At the r2SCAN+SOC level, NaHgSbS4 [I-4] shows an average volume per atom of 29 Å3/atom.

At the r2SCAN-L level, WAs2 [P63/mmc] shows an average volume per atom of 20 Å3/atom.

According to LDA, Ti2CuAl9 [P-3m1] has a density of states within about 0.4 eV of the Fermi energy of 0.413 states/eV per atom.

At the r2SCAN level, AgTeF6 [Fm-3m] shows a unit-cell parameter a of 8.599 Å, a density of 3.650 g/cc and an average nearest-neighbor distance of 2.028 Å.

At the ωB97X level, CdGeN2 [I-42d] shows a theoretical energy gap of 6.8 eV.

According to LDA, KLaO2 [R-3m] (pressure: 5 GPa) has an average volume per atom of 17 Å3/atom. Experimentally, KLaO2 (R-3m) at ambient pressure has a volume of 18.49 Å³/atom (diffraction).

At the r2SCAN level, V2NiSi2 [P4/mbm] (in the Ti2NiSi2 lattice) shows a density of states within about 0.2 eV of the Fermi energy of 0.826 states/eV per atom.

At the HSE06 level, CsLiZrF6 [P312] shows a heat of formation of -3.6 eV atom⁻¹.

At the vdW-DF2 level, Ba2SrLa3N3O3 [Cm] (remark: doubtful) shows an electron effective mass of 0.64 m0.

According to HSE06, Ta3Si [I4/mmm] (remark: doubtful) has an average electron speed at the Fermi level of 4.085 10⁵ m/s.

According to r2SCAN, ZrS [P4/nmm] (biaxial ε∥ = -1.6%, (110) plane) has a density of states within about 0.2 eV of the Fermi energy of 0.631 states/eV per atom, a strain-induced change in total energy of 9.310 meV atom⁻¹ and a mean biaxial stress (tension positive) of -5.413 GPa.

At the r2SCAN+SOC level, SnGe4Pb7 [P3m1] shows an average volume per atom of 29 Å3/atom.

At the HSE06 level, Ti2TaAl3 [Pmmm] shows a lowest zone-center optical phonon frequency (negative if imaginary) of 77.66 cm-1.

At the AM05 level, MnV2 [I41/amd] shows a net spin moment of 0.5 μB/atom.

According to PBEsol, Be2CuInS4 [I-42m] has an elastic stiffness c13 of 70.28 GPa, an elastic stiffness c33 of 129.0 GPa, an elastic stiffness c44 of 55.71 GPa, a Poisson's ratio from the Hill-averaged bulk and shear moduli of 0.296, a longitudinal sound velocity vl (polycrystalline) of 6.005 km s⁻¹ and a polycrystalline shear wave velocity of 3.231 km s⁻¹.

At the HSE06 level, Ti3Ir2PtAl3 [P-62m] shows a lowest zone-center optical phonon frequency (negative if imaginary) of 98.39 cm-1.

At the SOGGA level, AgSnP [R3m] shows a bulk modulus of 52 GPa.

At the BEEF-vdW level, RhPt4Au4 [I4/mmm] shows a theoretical energy gap of 0.0 eV.

According to SCAN, In3P2As [I-4m2] has a theoretical energy gap of 0.5 eV.

At the N12 level, Rb2Mg2AsSb [P4mm] shows an elastic stiffness c33 of 22.83 GPa, an elastic stiffness c44 of 10.33 GPa, a Poisson's ratio from the Hill-averaged bulk and shear moduli of 0.199, a longitudinal sound velocity vl (polycrystalline) of 3.230 km s⁻¹, a polycrystalline shear wave velocity of 1.980 km s⁻¹ and a Debye temperature from elastic wave velocities of 207.7 K.

At the SevenNet-l3i5 (machine-learned potential) level, Ti3Au2 [I4/mmm] (remark: doubtful: it relaxed to a cell whose proportions differ from the given one's by over 8%) shows a Hill shear modulus of 31.11 GPa, a Young's modulus (Voigt–Reuss–Hill average) of 85.26 GPa, an elastic stiffness c11 of 116.8 GPa, an elastic stiffness c12 of 90.51 GPa, an elastic stiffness c13 of 109.0 GPa and an elastic stiffness c33 of 188.6 GPa.

At the LDA level, BeZn2Te3 [P3m1] shows a theoretical minimum direct band gap of 1.826 eV.

At the MACE-MPA-0 (machine-learned potential) level, RuRh3Al4 [P4/mmm] shows an elastic stiffness c44 of 120.6 GPa, a Poisson's ratio from the Hill-averaged bulk and shear moduli of 0.252, a longitudinal sound velocity vl (polycrystalline) of 6.773 km s⁻¹, a polycrystalline shear wave velocity of 3.901 km s⁻¹ and a Debye temperature from elastic wave velocities of 541.1 K.

According to optB88-vdW, ScTiMn4 [F-43m] has a net spin moment of 0.3 μB/atom.

According to PBEsol, Ba4GeP [P4/mmm] (shear strain of +3.6% between the [110] and [001] directions) has a density of states within about 0.2 eV of the Fermi energy of 0.739 states/eV per atom, a strain-induced change in total energy of 0.851 meV atom⁻¹ and a τ of 0.206 GPa.

At the PET-OMat-S (machine-learned potential) level, Ca3PbS4 [P4/mmm] (remark: without LO-TO splitting) shows a maximum zone-center phonon frequency (no LO-TO splitting) of 269 cm-1.

According to PBEsol, monoclinic H2CdO2 has an average high-frequency dielectric constant of 3.650 and a long-wavelength refractive index n∞ averaged over polarisation directions of 1.911. In experiments on H2CdO2 (P-3m1), the refractive index is 1.7 (at 589 nm, least principal value).

At the r2SCAN level, Cu2GaAlO4 [P-3m1] (pressure: 12 GPa) shows a unit-cell parameter a of 2.833 Å, a cell length c of 11.30 Å, a density of 6.086 g/cc, an average nearest-neighbor distance of 1.852 Å, a minimum first-shell coordination distance d_min of O of 1.830 Å and a longest O–X distance (X = first-shell neighbor) of 1.939 Å.

At the AM05 level, Sr2Ag [Pnnm] shows a density of states within about 0.2 eV of the Fermi energy of 0.592 states/eV per atom.

At the r2SCAN level, MgLaScCd [F-43m] (uniaxial strain ε = +1% along [100]) (remark: without LO-TO splitting) shows a maximum zone-center phonon frequency (no LO-TO splitting) of 213 cm-1.

At the r2SCAN level, GaPbIO6 [P312] (+1% biaxial strain in the (0001) plane) (remark: without LO-TO splitting) shows a maximum zone-center phonon frequency (no LO-TO splitting) of 688 cm-1.

According to HSE06, Ba2SrMnReO8 [R3m] has a heat of formation of -2.1 eV atom⁻¹.